{"compound": "NiCs2I6", "space_group": "#186", "method": "HSE", "calculated band gap [eV]": 0.75}
{"compound": "LiNaO", "space_group": "#129", "method": "r2SCANh", "calculated band gap [eV]": 5.11}
{"compound": "TiAgLaO4", "space_group": "#129", "method": "HSE", "calculated band gap [eV]": 3.06}
{"compound": "HgMgF3", "space_group": "#166", "method": "r2SCANh", "calculated band gap [eV]": 2.82}
{"compound": "PaCl4F", "space_group": "#87", "method": "HSE", "calculated band gap [eV]": 3.98}
{"compound": "CaTiTeO6", "space_group": "Pc", "method": "r²SCAN", "calculated band gap [eV]": 2.57}
{"compound": "CaPb3", "space_group": "Pm-3m", "method": "r²SCAN", "calculated band gap [eV]": 0.00, "measured": "band gap = 0 eV (L1_2, a metal, no gap)"}
{"compound": "Cs2Bi2ThSe6", "space_group": "P-31m", "method": "r2SCAN+rVV10", "calculated band gap [eV]": 2.12}
{"compound": "SrBaI4", "space_group": "#29", "method": "HSEsol", "calculated band gap [eV]": 4.82}
{"compound": "NiTeO4", "space_group": "#109", "method": "PBE+U", "calculated band gap [eV]": 0.00}
{"compound": "CdNa4P2", "space_group": "#166", "method": "HSE", "calculated band gap [eV]": 1.43}
{"compound": "RhBiSe", "space_group": "#198", "method": "r2SCAN+rVV10", "calculated band gap [eV]": 0.45}
{"compound": "K2NaSb", "space_group": "F-43m", "method": "HSE", "calculated band gap [eV]": 1.44}
{"compound": "VCrO4", "space_group": "#9", "method": "r2SCAN+U+rVV10", "calculated band gap [eV]": 0.79, "measured": "VCrO4 (Cmcm): optical gap = 2.62 eV (from a Tauc plot for direct transitions, at room temperature, by optical absorption, on a pressed polycrystalline pellet)"}
{"compound": "SrI2", "space_group": "#62", "method": "HSE", "calculated band gap [eV]": 4.77}
{"compound": "4H-ZnS", "space_group": "P63mc", "method": "r²SCAN", "calculated band gap [eV]": 2.74, "measured": "band gap = 3.85 eV (4H)"}
{"compound": "Cs3BP2", "space_group": "#15", "method": "r2SCAN+rVV10", "calculated band gap [eV]": 2.06}
{"compound": "Ca3Tl4O9", "space_group": "#12", "method": "HSE", "calculated band gap [eV]": 1.63}
{"compound": "YbF2", "space_group": "#225", "method": "HSE", "calculated band gap [eV]": 1.97}
{"compound": "Y2Pd4P3", "space_group": "I-4m2", "method": "r²SCAN", "calculated band gap [eV]": 0.00}
{"compound": "ZnNi4LiGe2", "space_group": "#123", "method": "r²SCAN", "calculated band gap [eV]": 0.00}
{"compound": "orthorhombic perovskite GaYO3", "method": "DD-r2SCANH with spin-orbit coupling", "calculated band gap [eV]": 6.94}
{"compound": "Cr3GeC", "space_group": "#221", "method": "r²SCAN", "calculated band gap [eV]": 0.00}
{"compound": "ScNa2RbF6", "space_group": "#146", "method": "HSE", "calculated band gap [eV]": 9.00}